| Crystal | Symmetry | Case | experiment | Method | Remark | Result |
|---|---|---|---|---|---|---|
| rock-salt RbBr | Fm-3m | at 4.5 GPa | RbBr (Fm-3m) at ambient pressure: band gap = 7.2 eV | GW (G0W0 from PBE) | - | calculated band gap 7.22 eV |
| Ge₃Si | P-4m2, tetragonal | - | - | MACE-MPA-0 (machine-learned potential) | - | formation energy 0.01 eV/atom |
| BaCa₃S₄ | Pm-3m, cubic | - | - | B3LYP | - | calculated band gap 3.54 eV |
| AuGeLa | P6₃mc, hexagonal | uniaxially strained by +1.6% along [0001], zero transverse strain | - | r2SCAN+SOC | doubtful | density of states within about 0.2 eV of the Fermi level 0.238 states/eV per atom |